Q: What does vdW-DF give for Ta$_2$NbN$_3$ (space group P$\bar{6}$2c)?
A: The density of states within about 0.4 eV of the Fermi level is 0.111 states/eV per atom.

Task: estimate the LDA result for TiAu (space group Pmma) (at 9 GPa).
Answer: density of states within about 0.4 eV of the Fermi level 1.081 states/eV per atom, spin polarisation near the Fermi level 2.53 % and largest spin moment on one atom 0.226 μB
When TiAu (orthorhombic Pmma) at ambient pressure is measured, the ordered moment is 0.15 μB (for Ti, neutron diffraction).

Task: estimate the r2SCAN result for Na$_4$Pd$_3$AuPb$_4$ (space group C222).
Answer: density of states within about 0.4 eV of the Fermi level 0.344 states/eV per atom

Task: estimate the r2SCAN result for LiAg2Al (space group P4/mmm) (P4/mmm order with 67% unlike pairs) (remark: doubtful).
Answer: density of states within about 0.4 eV of the Fermi level 0.226 states/eV per atom and energy relative to the Fm-3m order 14.71 meV/atom